DFT results

Formula	Space group	System	measured	Method	Remark	Result
4H-Ag	P63/mmc	+0.75% uniaxial strain along [1-100]	-	MACE-MPA-0 (machine-learned potential)	-	ΔE vs. the undeformed cell 0.233 meV atom⁻¹; stress along the uniaxial loading direction (positive for tension) 0.546 GPa
HfPtS4	P2/m	under biaxial strain of -1.5% in the (100) plane	-	rev-vdW-DF2	-	hole effective mass (harmonic mean over directions) 0.653 m₀
Sr2SnPbO6	Fm-3m	-	-	r2SCAN	-	a-axis lattice constant 8.300 angstrom; density 6.938 g/cc; average distance from each atom to its closest neighbor 2.220 angstrom
TaAl	P4/mmm	-	-	PBE	without LO-TO splitting	maximum zone-center phonon frequency (no LO-TO splitting) 294 cm⁻¹
scheelite SrWO4	I41/a	under biaxial strain of -1.5% in the (001) plane	-	PBEsol	-	cell volume per atom 14 Å^3/atom
BaPbZr2O6	Pmm2	(001)-plane biaxial strain: +3%, cell clamped out of plane	-	r2SCAN	-	calculated minimum direct energy gap 3.772 eV
luzonite Ga3AlAs4	-	at p = 6 GPa	-	r2SCAN	-	cell volume per atom 21 Å^3/atom
ThAu2Al2	P4/nmm	+1.5% biaxial strain in the (110) plane	-	r2SCAN	-	softest optical mode frequency at q = 0 (negative if unstable) 52.72 cm⁻¹
Mg2Zn2STe3	Pm	under biaxial strain of -0.8% in the (001) plane	-	PBEsol	-	calculated band-gap energy 0.5 eV
Ni3Cu3Sn2	Pm	+3% biaxial strain in the (001) plane, other dimensions held	-	PBEsol	-	D(E) averaged from about 0.2 eV below to about 0.2 eV above EF 0.575 states/eV per atom
NaLi2CuO2	I4mm	-	-	MACE-MPA-0 (machine-learned potential)	-	bulk modulus B 60 GPa
NaCu3S2	C2/m	-	-	PBE	doubtful: it includes the strain energy of another functional's geometry	E_form -0.4 eV atom⁻¹
Sr3Hf2ZrO9	P4/mmm	under biaxial strain of +3% in the (001) plane	-	r2SCAN	-	a-axis lattice constant 4.244 angstrom; c lattice constant 12.21 angstrom; density 6.454 g/cc; average distance from each atom to its closest neighbor 2.248 angstrom; shortest Hf–X distance (X in the first shell) 2.025 angstrom; largest Hf–ligand distance in the first coordination shell 2.122 angstrom
Mg3SiGe2N6	C2/m	-	-	LDA	-	calculated band-gap energy 2.9 eV
ZrTiPd2Sn2	P-4m2	at p = 2 GPa	-	GW (G₀W₀@PBE)	-	calculated band-gap energy 0.6 eV
B2 TiZn	-	-	-	LDA	-	cell volume per atom 14 Å^3/atom
alpha-Sr3P2O8	R-3m	-	volume = 12.76 Å³/atom (300 K, diffraction)	r2SCAN	-	cell volume per atom 13 Å^3/atom
BaAl2ZrO6	R32	at p = 2 GPa	-	PBEsol	-	softest optical mode frequency at q = 0 (negative if unstable) -234.0 cm⁻¹
InBAl2As4	Pm	uniaxial [100] strain of -1.6%	-	LDA	-	calculated minimum direct energy gap 0.518 eV
V2S3Se	P-6m2	P-6m2 order with 20% unlike pairs	-	LDA	doubtful: it includes the strain energy of another functional's geometry	energy per atom referenced to the P3m1 atomic arrangement 0.922 meV atom⁻¹
MgCdZn2O4	Pm	[100]–[010] shear strain: +4.5%	-	GW (G₀W₀@PBEsol)	-	calculated minimum direct energy gap 1.705 eV
RbAgF3	Pm-3m	started as Cmmm	-	PBE+D3(BJ)	doubtful: it includes the strain energy of another functional's geometry	E_form -1.9 eV atom⁻¹
Sn3Si2C3	P3m1	-	-	PBEsol	-	D(E) averaged from about 0.2 eV below to about 0.2 eV above EF 0.261 states/eV per atom
HfZrTi2O8	Cmm2	-	-	LDA	doubtful	me* 3.39 m₀